Q: What does r²SCAN, of the electrons alone, at long wavelengths give for RbBeNbO4 [P21]?
A: The refraction index is 1.744 and the birefringence is 0.049.

Task: estimate the DFT (r2SCAN) result for LiAgF4 [I4/mcm].
Answer: high-frequency dielectric constant ε_∞ 3.12, frequency of the lowest-lying optical mode -28 1/cm and ω_max(Γ) with LO–TO splitting 609 1/cm

Q: What does Boltzmann equation in PET-MAD, on a structure that the potential relaxed and DFT didn't give for Zn2SbI [Pna21] (temperature: 300)?
A: The coherence fraction κ_C/κ_L at room temperature (MLIP, BTE) is 25 %, the relative weight of the four-phonon channel in the scattering of phonons that carry heat, from MLIP-based Boltzmann transport at room temperature is 15 % and the phonon mean free path at which the normalized cumulative κ_L reaches 0.5 (BTE with an MLFF, T = 300 K) is 14.9 nm.

Task: estimate the DFT (r2SCAN) result for YAl2AsSe6 [P1].
Answer: magnetic moment 0.00 Bohr magnetons per atom

Task: estimate the DFT (r2SCAN) result for YScB4C4 [P4/m].
Answer: crystal density 3.86 g cm⁻³, decomposition energy (negative if stable) 59 meV atom⁻¹ and total DOS at the Fermi energy 0.18 per eV per atom

Task: estimate the DFT (r2SCAN) result for Cs4O [I-43m].
Answer: magnetic moment 0.00 Bohr magnetons per atom

Q: What does a learned potential, which relaxed it where DFT didn't give for La4Si2TeI3 [Pm]?
A: The relaxed volume (MLIP only) is 32.24 A^3/atom, the formation energy after relaxation with a machine-learned potential only is -1.384 eV per atom and the ML-potential energy above competing phases at the potential's own optimised structure is 41 meV atom⁻¹.

Task: estimate the r²SCAN+D4 result for BiCdTe [R-3m].
Answer: computed VBM–CBM gap 0.00 eV

Q: What does DD-r²SCANH with spin-orbit coupling give for CsBaScBr6 [P21]?
A: The computed VBM–CBM gap is 5.91 eV.

Task: estimate the an independent-particle absorption spectrum (r²SCAN+rVV10, shifted to HSE06's gap) result for hexagonal ZIS [P3m1].
Answer: birefringence Δn at 589 nm 0.390, index of refraction n for 589 nm light 2.82 and computed absorption onset offset E_onset − E_g 0.58 eV
As measured, ZnIn2S4 (R3m) has a refractive index of 2.5 (single crystal, at 480 nm, interference fringes at 10 micrometre wavelength).

Task: estimate the r²SCAN, from the Fermi surface result for Ba2LaInN [Cmcm].
Answer: average plasma frequency ω_p 2.49 eV

Task: estimate the DFT (PBEsol) result for NaLi3Au2In2 [P-4m2] (wavelength: 633, thickness: 10).
Answer: b* 58, chroma C* 58, total solar absorptance of a smooth, flat surface 23 %, visible light transmittance of a 10 nm thick film 66 % and energy width of the hyperbolic regime 0.00 eV